Simulation summary

Sn2S [P63/mmc] was studied in HSE12, where its volume per atom equals 24.1 A^3/atom. Within hybrid DFT (HSE06), CaAu₂InS₄ [No. 121] is found to have a volume per atom of 21.9 A^3/atom. Within DFT-PBEsol, Zn2SiO4-III [Pnma] (+4.5% shear strain between [001] and [010]) is found to have an energy relative to the unstrained structure of 3.175 meV/atom and a tangential stress of 1.826 GPa. Within PET-OMat-S (machine-learned potential), TiMoSi₂C₄ [No. 156] is found to have a bulk modulus K of 182 GPa. Within DFT-PBEsol, Be₂Si₂P₃As [No. 5] is found to have a bulk modulus K of 94 GPa. Within AM05, 2H-YCuO₂ [No. 194] (at 10 gigapascals) is found to have a volume per atom of 14.1 A^3/atom. In the lab, LuRu (Pm-3m) shows a volume of 18.45 Å³/atom (diffraction). LuRu [No. 221] was studied in DFT (LDA), where its volume per atom equals 17.2 A^3/atom. YZrPd₂Sb₂ [No. 164] was studied in PBEsol+SOC, where its mean density of states in a window of roughly ±0.2 eV centred on EF equals 0.624 states/eV per atom. Sc₂HfO₅ [No. 63] was studied in PET-MAD-S 1.6 (machine-learned potential), where its bulk modulus K equals 163 GPa. Within HISS, Zn₂Ge [No. 225] (remark: without LO-TO splitting) is found to have an ω_max(Γ) of 161 cm⁻¹. In₂N [No. 141] (keeping the Sc₂N lattice) was studied in DFT (r2SCAN), where its mean density of states in a window of roughly ±0.2 eV centred on EF equals 0.417 states/eV per atom. Zr₈In [No. 139] was studied in TM, where its volume per atom equals 22.6 A^3/atom. Within WC, Hf₂Mo [No. 63] (-1% [010] uniaxial strain) is found to have a mean density of states in a window of roughly ±0.2 eV centred on EF of 1.101 states/eV per atom. L12 yttrium trialuminide [No. 221] was studied in DFT (LDA), where its mean density of states in a window of roughly ±0.2 eV centred on EF equals 0.326 states/eV per atom and its mean magnitude of the group velocity on the Fermi surface equals 7.685 10⁵ m/s. Within hybrid DFT (HSE06), InGa₃N₃As [No. 8] (+3% (010) biaxial strain, out-of-plane dimension fixed) is found to have a computed band gap Eg of 0.00 eV. Within rVV10, In2Ga2TeS5 [Cm] is found to have a volume per atom of 25.0 A^3/atom. When ZnTiO3 (R-3) is measured, the band gap is 3.1 eV. Within PBE0, ecandrewsite (zinc metatitanate) is found to have a computed direct band gap of 5.534 eV. ZnRh₂ [No. 227] was studied in HSEsol (remark: without LO-TO splitting), where its ω_max(Γ) equals 375 cm⁻¹. Within DFT-PBEsol, Hf₂MoSiC₄ [No. 156] (+2.25% [1-100] uniaxial strain, lateral dimensions fixed) is found to have a mean density of states in a window of roughly ±0.2 eV centred on EF of 0.300 states/eV per atom, an energy relative to the unstrained structure of 5.715 meV/atom and a longitudinal stress in uniaxial tension (+) or compression (−) of 5.862 GPa. Within GFN1-xTB (tight binding), wurtzite boron phosphide is found to have a highest Gamma-point phonon wavenumber of the calculated cell of 789.0 cm⁻¹. HgPbZn₃S₃Te₂ [No. 8] was studied in hybrid DFT (HSE06), where its volume per atom equals 26.8 A^3/atom. Within EAM (force field), B2 cobalt aluminide ((111) plane strained biaxially by +2%) is found to have an energy relative to the unstrained structure of 7.358 meV/atom and a direction-averaged in-plane stress σip (positive for tension) of 4.240 GPa. Ag₂CdGeTe₄ [No. 121] was studied in DFT (r2SCAN), where its ρ_calc equals 5.862 g/cm3, its average nearest-neighbor distance ⟨dNN⟩ equals 2.693 angstrom, its unit cell dimension a equals 6.361 angstrom, its unit-cell edge length c equals 12.76 angstrom and its Ag–neighbour distance averaged over the 4 closest atoms equals 2.768 angstrom. Within optB88-vdW, Cd₂Ag₃ [No. 71] (remark: without LO-TO splitting) is found to have an ω_max(Γ) of 150 cm⁻¹. Experiment gives HgO (Pnma) a band gap of 1.9 eV (powder). Within hybrid DFT (HSE06), HgO (mercuric oxide) [No. 186] (remark: doubtful: it relaxed to a cell whose proportions differ from the given one's by over 8%) is found to have a computed band gap Eg of 0.00 eV. Zr₃P₂O₃ [No. 63] was studied in DFT (r2SCAN), where its computed direct band gap equals 0.863 eV. Within DFT-PBEsol, CoNiGe₂Si₂ [No. 166] is found to have a min. optical phonon freq. at Γ (imag. as negative) of 90.07 cm⁻¹, a basal-plane ρe-ph at 300 K of 9.009 μΩ-cm, an e-ph resistivity at 300 K (I ∥ c) of 10.80 μΩ-cm, a dimensionless electron–phonon coupling λel-ph of 0.241 and a conduction-electron mean free path at 300 K of 17.22 nm. Within MS0, RuPtP [F-43m] is found to have a mean density of states in a window of roughly ±0.2 eV centred on EF of 0.307 states/eV per atom and a mean magnitude of the group velocity on the Fermi surface of 9.404 10⁵ m/s. InAl₂GaSb₄ [No. 82] was studied in PBE0, where its computed band gap Eg equals 1.82 eV. Within DFT-PBEsol, Na₃Ag₂AuF₆ [No. 12] ((001) plane strained biaxially by +0.8%) is found to have a volume per atom of 15.2 A^3/atom. CuBiOTe [No. 129] was studied in PET-MAD-S 1.6 (machine-learned potential), where its volume per atom equals 19.6 A^3/atom. TiGeO₄ [No. 119] was studied in DFT (r2SCAN), where its unit cell dimension a equals 3.708 angstrom, its unit-cell edge length c equals 9.628 angstrom, its ρ_calc equals 4.627 g/cm3, its average nearest-neighbor distance ⟨dNN⟩ equals 1.897 angstrom, its shortest Ti nearest-neighbour distance equals 1.925 angstrom and its maximum distance from Ti to its first-shell neighbors equals 2.010 angstrom.